DFT results

BaIn2Se4 (I422) by DFT-HSE06 -> computed bandgap energy 2.84 eV; vs measured: BaIn2Se4 (Fddd): band gap 2.62 eV (single crystal, 11 K, optical energy gap)
Eu2Ga3Ge (P6/mmm) by DFT-r2SCAN -> computed bandgap energy 0.00 eV
Cu2Mg2S3 (R-3m) by DFT-HSE06 -> computed bandgap energy 2.70 eV
RbNiGeO4 (P21/m) by DFT-r2SCAN -> computed bandgap energy 0.51 eV
Li6SbAs (I4_1/amd) by r²SCANh -> computed bandgap energy 1.67 eV
SrZnAsH (P3m1) by DFT-HSE06 -> computed bandgap energy 2.07 eV
Ba2ZnO3 (R-3), no spin by r²SCAN+U -> computed bandgap energy 2.92 eV
LaReO2N2 (C2/c) by DFT-HSE06 -> computed bandgap energy 2.84 eV
CsAuSe3 (C2/c) by r²SCAN+rVV10 -> computed bandgap energy 1.24 eV
Co4O3(AsO4)2 (P-1) by r²SCAN+U -> computed bandgap energy 1.91 eV
Ba3Sc4O9 (R-3m), start: r²SCAN by GW (G0W0@r²SCAN) -> computed bandgap energy 5.35 eV
Fe2GaMoO6 (R3) by DFT-HSE06 -> computed bandgap energy 1.14 eV
orthorhombic LaInO3 (Pnma) by DFT-HSE06 -> computed bandgap energy 4.31 eV
Li9Fe5O14 (C2) by r²SCAN+U -> computed bandgap energy 0.33 eV
Fe2P2O7 (P21/c) by r²SCAN+U -> computed bandgap energy 3.43 eV
Ra2CdWO6 (Fm-3m) by r²SCANh -> computed bandgap energy 4.40 eV
Li2LaScO4 (I-4m2) by DFT-r2SCAN -> computed bandgap energy 4.40 eV
Mn5NiGa3 (C2/m) by DFT-r2SCAN -> computed bandgap energy 0.00 eV
Cs3AuC4 (R-3m) by DFT-HSE06 -> computed bandgap energy 3.83 eV
MgRuBr4 (Fdd2) by DFT-HSE06 -> computed bandgap energy 2.30 eV
FeHPO3 (Pnma) by DFT-HSE06 -> computed bandgap energy 4.22 eV
MgBe(SO4)2 (P-4) by GW (G0W0@r²SCAN) -> computed bandgap energy 10.03 eV
YMgPd (P-62m), no spin by DFT-r2SCAN -> computed bandgap energy 0.00 eV
PbSn2Br6 (C2/m) by DFT-HSE06 -> computed bandgap energy 2.94 eV